hcp Fe (+0.75% (11-20) biaxial strain) was studied in r2SCAN-L, where its cell volume per atom equals 10.1 Å3/atom. Experiment gives unstrained Fe (Im-3m) a volume of 11.70 Å³/atom (8 K, diffraction). Within LDA, WAs2 (P6422) is found to have a cell volume per atom of 15.8 Å3/atom. Within HSE06+D3(BJ), In2Ga2S3Te (P3m1) is found to have a cell volume per atom of 25.1 Å3/atom. fluorite-type BaBr2 was studied in LAK, where its cell volume per atom equals 39.2 Å3/atom. When BaBr2 (Pnma) is measured, the volume is 33.90 Å³/atom (diffraction).